First-principles data

- fcc iridium, -0.8% isotropic strain within the (111) plane: vdW-DF2 volume 16 Å³ per atom; vs experiment: unstrained Ir (Fm-3m): volume = 14.15 Å³/atom (diffraction)
- NbAs [I41md], +1.2% biaxial strain in the (100) plane: PET-MAD-S 1.6 (machine-learned potential) E_strain 3.547 meV/atom, mean biaxial stress (tension positive) 2.615 GPa
- HfSc3Ga4Sb4 [I4mm]: DFT-r2SCAN E_f -0.5 eV atom⁻¹
- YLuTi2N2O4 [C2]: DFT-r2SCAN relative permittivity ε_r (electronic contribution, averaged over directions) 7.086, n_avg (long-wavelength limit, mean over directions) 2.662
- CaGeO [P4/nmm], in the CaGeN lattice: DFT-PBEsol DOS within ~0.2 eV of E_F 0.272 states/eV per atom, directionally averaged bare plasma frequency 5.905 eV, ab-plane unscreened plasma frequency 6.915 eV, bare c-axis plasma frequency ω_p,c 2.995 eV, bulk resistivity × MFP, directional mean 13.57 10⁻¹⁶ Ω m², basal-plane ρλ 10.52 10⁻¹⁶ Ω m²
- Ti2NbMoN2 [P4mm]: HSEsol (remark: doubtful: the cells may differ in a second way, such as a distortion that only some of them made, so their differences needn't come from the stated change) ΔE_mix vs. P4/nmm TiMoN and P4/nmm TiNbN 46.25 meV/atom
- LaTaNbCu2 [I-4m2]: optB88-vdW volume 20 Å³ per atom
- Ga3AlN4 [R3m]: DFT-r2SCAN static dielectric constant 9
- AgCd2InS4 [I-42m], -4.5% biaxial strain in the (001) plane: DFT (LDA) min. optical phonon freq. at Γ (imag. as negative) 38.18 1/cm
- In2Au3P5 [R3m]: DFT-PBEsol volume 22 Å³ per atom
- RbReCl6 [R-3]: r2SCAN+D3(BJ)-ATM DOS within ~0.2 eV of E_F 0.506 states/eV per atom, electron spin polarization in an energy window around E_F 100 %, maximum spin magnetic moment on a single atom 1.414 Bohr magnetons
- RbY2TlSe4 [P-6m2]: DFT-PBEsol volume 29 Å³ per atom